Calculated properties

Task: estimate the PBE result for Pb2SSe [R-3m] (-1.5% uniaxial strain along [1-100], other dimensions held) (remark: without LO-TO splitting).
Answer: highest Γ-point phonon frequency 186 1/cm

Q: What does PBE give for LiAsF$_{6}$ [#148]?
A: The m$_{e}$* is 0.99 m0.

Q: What does rev-vdW-DF2 give for SrSn3O4 [Cm]?
A: The cell volume per atom is 17.9 Å3/atom.

Q: What does revPBE give for hexagonal-diamond Ge (+0.5% uniaxial strain along [11-20])?
A: The computed energy band gap is 0.00 eV.

Q: What does PET-OMat-S (machine-learned potential) give for HfTi2NbN4 [P2/m] (+2.25% shear strain between [100] and [010])?
A: The total energy per atom referenced to zero strain is 2.168 meV per atom and the shearing stress (τ) is 2.983 GPa.

Q: What does PBE give for CdMgZn2Se4 [P-42m] (+0.8% biaxial strain in the (110) plane)?
A: The softest optical mode frequency at q = 0 (negative if unstable) is 56.20 1/cm.

Task: estimate the PBE result for Co$_{6}$ZrGe$_{6}$ [#191].
Answer: maximum spin magnetic moment on a single atom 0.000 μB

Q: What does PBEsol give for CrCsP$_{2}$Se$_{7}$ [#5] (+0.5% uniaxial strain along [100])?
A: The maximum spin magnetic moment on a single atom is 3.283 μB.

Task: estimate the PET-MAD-S 1.6+D3(BJ) (machine-learned potential) result for Sn$_{2}$TiS$_{4}$Se$_{2}$ [#156].
Answer: K$_{0}$ 40 GPa

Task: estimate the PET-OMAD-S (machine-learned potential) result for Al$_{2}$InP$_{3}$ [#156] (on the lattice of InAl2As3).
Answer: C44 31.20 GPa, Poisson's ratio from the Hill-averaged bulk and shear moduli 0.197, longitudinal wave velocity of the polycrystalline aggregate 5.655 km/s, polycrystalline transverse sound velocity 3.474 km/s and Debye characteristic temperature from elastic data 392.6 K

Task: estimate the r²SCAN result for TiNaO$_{2}$ [#160].
Answer: cell volume per atom 10.6 Å3/atom

Task: estimate the WC result for AuLi$_{2}$Sb [#216].
Answer: average DOS within approximately ±0.2 eV of the Fermi level 0.083 states/eV per atom

Q: What does PBE+U give for Li2TaSbO6 [R-3]?
A: The directionally averaged hole effective mass (harmonic mean) is 2.041 m0.

Q: What does LDA give for SnGe3 [P-3m1] (+1.6% biaxial strain in the (0001) plane)?
A: The total energy per atom referenced to zero strain is 5.656 meV per atom and the average in-plane stress (σ$_{xx}$ + σ$_{yy}$)/2 (tensile > 0) is 2.245 GPa.

In experiments on TiO2 (rutile, P42/mnm) at ambient pressure, the highest zone-centre phonon is 826 cm⁻¹ (B2g, highest Raman-active mode).
Task: estimate the PBE result for TiO$_{2}$ [#227] (at 4.5 GPa) (remark: without LO-TO splitting).
Answer: highest Γ-point phonon frequency 1036 1/cm

Q: What does PBE+U give for VNiO$_{3}$F [#11]?
A: The cell volume per atom is 10.8 Å3/atom.

Task: estimate the LDA result for AlIn$_{6}$P$_{7}$ [#119].
Answer: formation enthalpy -0.27 eV per atom

Q: What does LDA give for BiNaTe$_{2}$ [#141] (+6.75% shear strain between [110] and [001]) (remark: doubtful: the cells may differ in a second way, such as a distortion that only some of them made, so their differences needn't come from the stated change)?
A: The total energy per atom referenced to zero strain is 4.571 meV per atom and the shearing stress (τ) is 0.782 GPa.

Q: What does PBEsol give for NiCo$_{2}$RuSi$_{8}$ [#8] (+1% uniaxial strain along [001])?
A: The a-axis lattice constant is 12.71 Å, the lattice parameter b is 3.773 Å, the unit cell dimension c is 6.728 Å, the density ρ is 5.239 g/cm3, the average nearest-neighbour interatomic distance is 2.316 Å and the shortest Ru nearest-neighbour distance is 2.402 Å.

Q: What does PBE+D3(BJ) give for WSeTe [P-6m2]?
A: The density ρ is 9.896 g/cm3, the average nearest-neighbour interatomic distance is 2.629 Å, the a-axis lattice constant is 3.379 Å, the unit cell dimension c is 13.25 Å and the mean bond length between the W site and its 6 nearest neighbours is 2.629 Å.

Task: estimate the r²SCAN result for HgZnSTe [R3m] (at 6 GPa).
Answer: cell volume per atom 24.8 Å3/atom

Q: What does PBE+D3(BJ) give for ordered InP$_{0.25}$As$_{0.75}$ [#160] (+4.5% biaxial strain in the (0001) plane)?
A: The cell volume per atom is 30.1 Å3/atom.

Q: What does PBEsol give for PtNiSi2 [Pmn21] (+1% uniaxial strain along [010], other dimensions held)?
A: The average DOS within approximately ±0.2 eV of the Fermi level is 0.265 states/eV per atom, the total energy per atom referenced to zero strain is 1.172 meV per atom and the stress along the uniaxial loading direction (positive for tension) is 2.818 GPa.

When AlN (F-43m) is measured, the smallest direct gap is 5.93 eV (film, spectroscopic ellipsometry).
Q: What does GW (G0W0 from PBEsol) give for AlN [F-43m] (+2.25% biaxial strain in the (111) plane, other dimensions held)?
A: The computed E$_{g}$^dir is 5.182 eV.

In experiments on ScN (Fm-3m), the volume is 10.94 Å³/atom (diffraction).
Q: What does r²SCAN give for rock salt ScN?
A: The cell volume per atom is 11.4 Å3/atom.

Q: What does PBE give for Ga$_{2}$CuCo [#31]?
A: The formation enthalpy is -0.12 eV per atom.

Q: What does rVV10 give for SnTiS$_{4}$ [#156] (remark: doubtful: it includes the strain energy of another functional's geometry)?
A: The formation enthalpy is -0.92 eV per atom.

Task: estimate the PBE result for SnMoSe$_{4}$ [#74].
Answer: computed energy band gap 0.00 eV

Task: estimate the PET-OMat-S (machine-learned potential) result for Cu$_{2}$Ni$_{3}$Co$_{2}$ [#8] (+1.6% uniaxial strain along [001]).
Answer: cell volume per atom 11.1 Å3/atom

Q: What does PBE give for ordered PtCuIn$_{0.5}$Al$_{0.5}$ [#187]?
A: The cell volume per atom is 15.0 Å3/atom.

Q: What does PET-MAD-S 1.6 (machine-learned potential) give for Ta5NbN3 [Cm] (+1% biaxial strain in the (001) plane)?
A: The total energy per atom referenced to zero strain is 2.442 meV per atom and the average in-plane stress (σ$_{xx}$ + σ$_{yy}$)/2 (tensile > 0) is 2.827 GPa.

Q: What does PBEsol give for ScAl2N3 [P63mc] (+1.12% shear strain between [1-100] and [11-20]) (remark: without LO-TO splitting)?
A: The highest Γ-point phonon frequency is 809 1/cm.